Compound & Space group & Theory & Result & experimental value \\
\hline
orthorhombic Ga$_3$IrSe$_3$ & No. 31 & r2SCAN+rVV10 & shear modulus 47 GPa; Young's modulus 119 GPa & - \\
rhombohedral CsSiBr$_3$ & No. 160 & HSE06 & calculated band gap 1.94 eV & - \\
tetragonal Pb$_2$VO$_3$F$_2$ & No. 107 & r2SCAN+rVV10 & net magnetic moment 0.00 μB per atom & - \\
Ru2Ir2B3 & P63/mmc & r2SCAN & volume 10.9 Å³ per atom & - \\
orthorhombic TlOF & No. 29 & r2SCAN & net magnetic moment 0.00 μB per atom & - \\
hexagonal Ga$_2$S$_3$ & No. 178 & HSEsol & volume 21.2 Å³ per atom & Ga2S3 (Cc): volume = 21.34 Å³/atom (294 K, diffraction) \\
Co3Al2Si & P-3m1 & PBE & largest atomic moment 0.51 μB; magnetisation 0.22 T; size of the spin polarisation at Fermi level 67 %; lead of parallel spins over the best other order 21 meV per magnetic atom & - \\
monoclinic KMnHO & No. 9 & r2SCAN+rVV10 & formation energy -1.10 eV per atom & - \\